Q: What does r2SCAN meta-GGA give for PtSiP4 (space group P21/c)?
A: The bulk modulus B is 150 GPa.

Task: estimate the strained cells' levels (r2SCAN, without spin-orbit coupling) result for Sc2Au3Sb3 (space group Imm2) (temperature: 300, bands: hse06, carriers: holes, doping: 19).
Answer: DP constant for holes 2.5 eV

Task: estimate the linear response in r2SCAN result for Sc6S5 (space group C2/m).
Answer: λ 0.36

Task: estimate the r2SCAN with independent particles and G0W0's gap, at long wavelengths result for LiLuMg18Se16S4 (space group P3m1) (gap: G0W0, wavelength: 490, thickness: 500).
Answer: independent-particle refractive index in the long-wavelength limit 2.27 and independent-particle birefringence Δn in the long-wavelength limit 0.000

Task: estimate the r2SCAN meta-GGA result for Pb2ZrGeO6 (space group R3m).
Answer: r2SCAN high-frequency relative permittivity 5.79

Q: What does HSE06 hybrid DFT give for MgZnS2 (space group I-42d) (temperature: 300)?
A: The HSE06 BTE lattice thermal conductivity κ_L in the best-conducting direction at 300 K is 15.62 W m-1 K-1, the average lattice thermal conductivity without isotope scattering at 300 K from the Boltzmann transport equation using HSE06 is 15.32 W m-1 K-1, the HSE06-BTE ratio of four-phonon to total scattering for heat-conducting modes at T = 300 K is 8.2 %, the mean free path above which phonons carry half of the heat at 300 K (Boltzmann transport, HSE06) is 193.2 nm, the lattice thermal conductivity κ_a at 300 K (Boltzmann transport, HSE06 hybrid functional) is 14.41 W m-1 K-1 and the lattice contribution to the thermal conductivity along b at 300 K (Boltzmann transport, HSE06 hybrid functional) is 14.41 W m-1 K-1.

Task: estimate the r2SCANh result for PrNdW2N6 (space group P21/m).
Answer: mean atomic volume 16.2 A^3/atom

Q: What does r2SCAN meta-GGA give for RaNbO3 (space group P63/mmc)?
A: The mean atomic volume is 14.7 A^3/atom.

Task: estimate the r2SCAN+U result for KCoMn2O6 (space group P-31m) (remark: the magnetic order is undecided).
Answer: magnetization M 0.60 μB/atom

Q: What does r2SCAN+rVV10 give for Hg3Mo8Se16 (space group R-3m)?
A: The ΔH_f is -0.65 eV/atom.

Task: estimate the r2SCAN meta-GGA result for InTaS2 (space group P-6m2).
Answer: bulk modulus B 57 GPa

Task: estimate the r2SCAN+U result for HfV3O8 (space group Pca21).
Answer: modulus of rigidity 90 GPa and E 236 GPa

Q: What does r2SCAN meta-GGA give for Cs2HfTaON3 (space group Pbca)?
A: The magnetization M is 0.00 μB/atom.

Task: estimate the r2SCAN+U result for NiTeO3 (space group Pnma).
Answer: largest atomic magnetic moment 1.70 μB, saturation magnetic polarisation J_s 0.00 T and energy gain of the FM state over the most stable alternative spin configuration -23.9 meV per magnetic atom
Experimentally, it has an ordered moment of 1.88 μB (for Ni, along b, 2.5 K, neutron powder diffraction).

Task: estimate the r2SCAN+U+rVV10 result for CuZn4O5 (space group I-4).
Answer: mean atomic volume 11.5 A^3/atom

Task: estimate the r2SCAN meta-GGA result for the (11-20) surface of wurtzite ZnTe (space group P63mc).
Answer: ionization potential (IP) 5.44 eV
When ZnTe (cubic) is measured, the ionisation energy is 5.76 eV (298 K, photoelectric threshold).

Task: estimate the r2SCAN, from the Fermi surface result for PrNi4B (space group P6/mmm).
Answer: average Drude plasma frequency 3.45 eV

Task: estimate the HSE06 hybrid DFT result for Ge8Se7S (space group P-1).
Answer: calculated VBM–CBM gap 1.41 eV

Q: What does r2SCAN+rVV10 give for K2Ge2O3 (space group R-3m)?
A: The ΔH_f is -1.64 eV/atom.

Q: What does Boltzmann equation in PET-OMat, on a structure that the potential relaxed and DFT didn't give for DyCuS2 (space group Pnma) (temperature: 300)?
A: The average lattice thermal conductivity at 300 K from the Boltzmann transport equation with a machine-learned potential is 1.35 W m-1 K-1, the maximum directional lattice thermal conductivity κ_lat at T = 300 K (BTE with MLIP force constants) is 1.71 W m-1 K-1, the smallest eigenvalue of κ_lat (ML potential, phonon BTE, T = 300 K) is 1.09 W m-1 K-1, the ratio of κ_L along the most conductive direction to that along the least conductive at 300 K (Boltzmann transport, ML interatomic potential) is 1.57, the average isotopically pure lattice thermal conductivity at 300 K (BTE, machine-learning potential) is 1.36 W m-1 K-1 and the MLIP-BTE average phonon linewidth normalized by frequency at 300 K is 7.00 %.

Task: estimate the r2SCAN+U result for a VO(1 0 1) slab (space group Pmmn).
Answer: surface formation energy 1.37 J m-2

Task: estimate the DFT (PBEsol) result for MgW6O12 (space group R3).
Answer: magnetization M 0.00 μB/atom

Task: estimate the HSE06 hybrid DFT result for Ag2HgSiSe3S (space group Cm).
Answer: calculated VBM–CBM gap 1.22 eV

Task: estimate the HSE06 hybrid DFT result for CsRbAl6Ge2Sb4 (space group Pm).
Answer: calculated VBM–CBM gap 0.39 eV